In3AlPSb3 in R3m; r2SCAN (remark: without LO-TO splitting); highest phonon wavenumber at q = 0 (without LO–TO splitting) 412 cm-1
RaAgSF in P4/nmm; HISS; me* 0.31 mₑ
InGa2N3 in P3m1, biaxially strained by +1.2% in the (0001) plane; r2SCAN; εzz (z normal to the (0001) plane) -0.601 %
cadmium selenide in P4_2/mnm; optB88-vdW; volume per atom 31.0 Å³/atom [experiment: CdSe (P63mc): volume 28.05 Å³/atom (diffraction)]
TaCoCuAl in F-43m; r2SCAN; longitudinal sound speed in the polycrystalline material 5.281 km/s; S-wave velocity of the polycrystalline material 2.494 km/s; ΘD (elastic) 353.4 K
Ba4S3Te in Pmmm; MACE-MPA-0 (machine-learned potential); highest Gamma-point phonon wavenumber of the calculated cell 195.1 cm-1
Pt5Ge in C2/m; PBEsol; volume per atom 15.1 Å³/atom
Mg6SnS8 in Fm-3m; PET-MAD-S 1.6 (machine-learned potential); longitudinal sound speed in the polycrystalline material 6.509 km/s; S-wave velocity of the polycrystalline material 3.896 km/s; ΘD (elastic) 481.5 K
Cd2MnCl6 in P-31m; r²SCAN+rVV10; volume per atom 24.0 Å³/atom
TiPtSi in F-43m; HSE06; calculated band gap Eg 1.70 eV
ZrRuRhZn in Pmmm; HSE06; DOS within ~0.2 eV of EF 0.350 states/eV per atom; mean Fermi speed 5.777 10⁵ m/s
silver indium sulfide in P-4m2; PET-OMAD-S (machine-learned potential); average lattice thermal conductivity at room temperature 1.905 W/(m K); basal-plane (⊥ c) lattice thermal conductivity at room temperature 2.119 W/(m K); lattice thermal conductivity in the c direction at room temperature 1.477 W/(m K); orientation-averaged phonon thermal conductivity at room temperature for isotopically pure material 1.911 W/(m K)
Mg3O2Se in Cc; PBE0; ΘD (elastic) 392.4 K
Mn3FeCo2Ni2 in C222; PBEsol (remark: doubtful); excess enthalpy over a mechanical mixture of I-4m2 Mn2CoNi and I-4m2 Fe2CoNi 1.506 meV/atom; Poisson's ratio (Hill) 0.235; longitudinal sound speed in the polycrystalline material 6.367 km/s; S-wave velocity of the polycrystalline material 3.748 km/s; ΘD (elastic) 562.0 K
Zr2PtSe3STe2 in Cm; PET-OMat-S+D3(BJ) (machine-learned potential); Voigt–Reuss–Hill shear modulus 23.93 GPa; VRH Young's modulus 58.60 GPa; highest Gamma-point phonon wavenumber of the calculated cell 369.9 cm-1; Poisson's ratio (Hill) 0.224
1T-NiTe2 in P-3m1; PBEsol; DOS within ~0.2 eV of EF 0.528 states/eV per atom; mean Fermi speed 6.025 10⁵ m/s; Drude plasma energy ħω_p along the c axis 5.150 eV; orientation-averaged ρλ product 12.57 10⁻¹⁶ Ω m²; resistivity–mean free path product in the basal plane 12.49 10⁻¹⁶ Ω m²; product of resistivity and electron mean free path along the c direction 12.73 10⁻¹⁶ Ω m²
CaSn4 in I4/mmm; HSE06 (remark: without LO-TO splitting); highest phonon wavenumber at q = 0 (without LO–TO splitting) 130 cm-1
Ba3PtO4 in I4/mmm, biaxially strained by -1% in the (001) plane; PBEsol; volume per atom 17.4 Å³/atom
GaAl2N3 in Immm, under 6 GPa; r2SCAN; first-shell Al bond distance (max.) 2.039 Å; relative volume change -2.127 %
Ta2NbTi3C3 in P3m1, keeping the Ta2NbMo3C3 lattice; PBEsol; DOS within ~0.2 eV of EF 0.976 states/eV per atom
WMo in Cmmm; PET-OMAD-S (machine-learned potential) (remark: without LO-TO splitting); highest phonon wavenumber at q = 0 (without LO–TO splitting) 237 cm-1
Na2LiTaS4 in P-42m, +2% uniaxial strain along [100]; HSE06; c-axis length 6.105 Å; volumetric mass density 2.028 g cm⁻³; mean nearest-neighbour distance 2.453 Å; minimum first-shell distance around Li 2.507 Å; first-shell Li bond distance (max.) 2.507 Å; average Poisson strain -0.132 %
HfSn2O6 in P-31m; r2SCAN (remark: doubtful: two programs disagree under PBEsol); birefringence (ne − no) -0.068
FrBa2F5 in I4/mmm; r²SCAN+SOC; formation energy per atom -3.68 eV per atom
SnGe in C2/m, under 8 GPa; r²SCAN+rVV10; volume per atom 25.4 Å³/atom
NaSr2AcTeSe3 in Pm; r2SCAN; volume per atom 32.2 Å³/atom
RbLiBr2 in Immm; vdW-DF2; lowest zone-center optical phonon frequency (negative if imaginary) 28.56 cm-1
MgTiRuIr in F-43m, +2% biaxial strain in the (111) plane, other dimensions held; LDA; DOS within ~0.2 eV of EF 0.737 states/eV per atom; mean Fermi speed 4.284 10⁵ m/s
Lu4O in Pm-3m; PBEsol; formation energy per atom -1.11 eV per atom
Ga2AsSb in P-4m2, biaxially strained by +1.5% in the (001) plane; HSE06; calculated minimum direct band gap 0.690 eV [experiment: unstrained GaAs0.5Sb0.5 (alloy, F-43m): band gap 0.81 eV]
Pb3SeTe2 in Immm, keeping the Ba3SeTe2 lattice; HSE06; calculated minimum direct band gap 1.377 eV
Ag2CuAl in P4mm; r2SCAN; resistivity–mean free path product in the basal plane 9.657 10⁻¹⁶ Ω m²; product of resistivity and electron mean free path along the c direction 11.63 10⁻¹⁶ Ω m²